Simulation summary

cubic VMn3Co4 (Im-3m)
functional: r2SCAN meta-GGA
atomic volume: 11.9 Å³ per atom

rhombohedral Na3ScF6 (R-3)
functional: r2SCAN+rVV10
atomic volume: 13.7 Å³ per atom
measured: Na3ScF6 (P21/c): volume = 13.20 Å³/atom (diffraction)